First-principles data

When Ti5Sb (space group Cmmm) is calculated with MACE-MPA-0 (machine-learned potential) (remark: doubtful: it relaxed to a cell whose proportions differ from the given one's by over 8%), the atomic volume is 17.6 A^3/atom.
When SnGe3S4 (space group Pmmm) is calculated with SevenNet-l3i5 (machine-learned potential), the atomic volume is 21.5 A^3/atom.
We ran r²SCAN+rVV10 on ZrHfSnSe6 (space group P3m1) and found that its atomic volume is 25.8 A^3/atom.
When C5H4N2O3S2 (space group P-1) (P = 1.5 GPa) is calculated with r²SCAN+D3(BJ), the atomic volume is 10.1 A^3/atom. In experiments on C5H4N2O3S2 (P-1) at ambient pressure, the volume is 11.38 Å³/atom (293 K, diffraction).
When TiBi (space group Pm-3m) is calculated with OFR2, the atomic volume is 21.1 A^3/atom.
We ran BLYP on η2-AlCu ((001) in-plane biaxial strain of +0.75%) and found that its atomic volume is 14.8 A^3/atom. Measurements on unstrained AlCu (C2/m) find a volume of 14.03 Å³/atom (diffraction).
We ran r²SCAN on Ga2CS (space group P-4m2) and found that its atomic volume is 15.8 A^3/atom.
We ran HSE06 on SrNiPdGaSi (space group Pma2) and found that its atomic volume is 18.1 A^3/atom.
When W4Mo3 (space group I4/mmm) is calculated with PET-MAD-S 1.6 (machine-learned potential), the atomic volume is 15.9 A^3/atom.
When Pt3Ni5 (space group I-4m2) is calculated with EAM (force field), the atomic volume is 12.0 A^3/atom.
We ran r²SCAN on Ga5N2Sb3 (space group R3m) and found that its atomic volume is 21.5 A^3/atom.
When ZrSe2 (space group R-3m) is calculated with LDA, the atomic volume is 24.2 A^3/atom.
When Zn2SSe (space group I41/amd) is calculated with PBEsol, the atomic volume is 17.1 A^3/atom.
We ran PBEsol on Ca2RuPtO6 (space group C2/m) and found that its atomic volume is 11.1 A^3/atom.
When CsAgS3 (space group C2/c) ((001) in-plane biaxial strain of +2%) is calculated with HSE06, the atomic volume is 31.6 A^3/atom.
We ran PET-OMat-S (machine-learned potential) on YIn2Ga6 (space group P6/mmm) and found that its atomic volume is 21.4 A^3/atom.
When Co3Pt2Cu (space group C2/m) (-2.25% biaxial strain in the (001) plane) is calculated with EAM (force field), the atomic volume is 12.0 A^3/atom.
We ran MACE-MPA-0 (machine-learned potential) on CuO (space group Cmce) (ε_[100] = +1%, uniaxial) (remark: doubtful: it relaxed to a cell whose proportions differ from the given one's by over 8%) and found that its atomic volume is 11.2 A^3/atom. Measurements on unstrained CuO (C2/c) find a volume of 10.11 Å³/atom (diffraction).
When MgGe2 (space group R-3m) is calculated with PET-MAD-S 1.6 (machine-learned potential), the atomic volume is 20.4 A^3/atom.
We ran r²SCAN on Cd2LaPt (space group Cmcm) and found that its atomic volume is 23.3 A^3/atom.
When InAl4P2As3 (space group Imm2) is calculated with PBEsol, the atomic volume is 22.8 A^3/atom.
When Ga2Se3 (space group R-3) is calculated with SevenNet-l3i5 (machine-learned potential), the atomic volume is 22.9 A^3/atom. In the lab, Ga2Se3 (Cc) shows a volume of 24.56 Å³/atom (diffraction).
When Cr3Rh4 (space group I4/mmm) is calculated with PET-OMat-S (machine-learned potential), the atomic volume is 13.1 A^3/atom.
When WSiO4 (space group Pmm2) (Pmm2 order with 40% unlike pairs) is calculated with CHGNet 0.3.0 (machine-learned potential) (remark: doubtful), the atomic volume is 10.4 A^3/atom.
When WTa3Se8 (space group P-6m2) is calculated with r²SCAN+D3(BJ), the atomic volume is 21.8 A^3/atom.
When TiZnIn2 (space group P4/mmm) is calculated with r²SCAN, the atomic volume is 18.5 A^3/atom.
When Cr2MoCo5 (space group Cmmm) is calculated with SOGGA, the atomic volume is 10.8 A^3/atom.
We ran r²SCAN+D3(BJ) on HfSe3 (space group Cmcm) (-0.5% biaxial strain in the (010) plane) and found that its atomic volume is 23.6 A^3/atom.
When TlLi2BiCl6 (space group R-3) (P = 2 GPa) is calculated with SevenNet-0 (machine-learned potential), the atomic volume is 26.9 A^3/atom.
We ran PBEsol on Bi2TaAsO8 (space group P2/c) and found that its atomic volume is 15.0 A^3/atom.
When TaCr2BC (space group Pmc21) is calculated with PBEsol, the atomic volume is 10.0 A^3/atom.
We ran MACE-MPA-0 (machine-learned potential) on V3Al2C2N3 (space group R3m) and found that its atomic volume is 8.8 A^3/atom.